Task: estimate the DFT (LDA) result for 1T-HfS$_{2}$ in P$\bar{3}$m1, #164 (-2% biaxial strain in the (0001) plane).
Answer: volume 19.9 Å³ per atom

Q: What does PW91 give for ReMoTe$_{4}$ in P$\bar{6}$m2, #187?
A: The density of states within about 0.2 eV of the Fermi level is 0.532 states/eV per atom, the spin polarisation near the Fermi level is 35.39 % and the largest spin moment on one atom is 0.651 μB.

Q: What does PBE+U give for Ba2Sr2Ni3F14 in P-62m?
A: The net moment is 0.10 μB per atom.

Q: What does DFT (r2SCAN) give for Sn6Ge2SSe5Te2 in Pm?
A: The energy of formation is -0.32 eV per atom.

Task: estimate the DFT (PBEsol) result for Al$_{2}$CoIr in P4/mmm, #123.
Answer: net moment 0.05 μB per atom

Task: estimate the RPBE result for Sn$_{2}$Sc in Fd$\bar{3}$m, #227.
Answer: density of states within about 0.2 eV of the Fermi level 1.232 states/eV per atom

Q: What does DFT (r2SCAN) give for MnTiSr$_{2}$O$_{6}$ in Fm$\bar{3}$m, #225 (remark: not the ground state; doubtful: it includes the strain energy of another functional's geometry)?
A: The energy of formation is -3.06 eV per atom.

Task: estimate the DFT (PBE) result for GaAlCu$_{2}$Co$_{2}$As$_{2}$ in Pm, #6 (+2.4% biaxial strain in the (100) plane).
Answer: longest distance from Ga to its first shell of neighbours 2.889 Å and strain normal to the (100) plane -2.936 %

Q: What does DFT (r2SCAN) give for stumpflite (PtSb)?
A: The lowest optical phonon at the zone centre (negative if imaginary) is 50.42 cm⁻¹.

Task: estimate the DFT (PBEsol) result for Al$_{8}$C$_{3}$Si$_{3}$ in C2/m, #12.
Answer: energy of formation 0.21 eV per atom

Task: estimate the DFT (PBE) result for hexagonal WC.
Answer: volume 10.5 Å³ per atom
In the lab, it shows a volume of 10.32 Å³/atom (diffraction).

Task: estimate the DFT (PBEsol) result for CoZrGe$_{2}$Si$_{2}$ in C2, #5.
Answer: density of states within about 0.2 eV of the Fermi level 0.597 states/eV per atom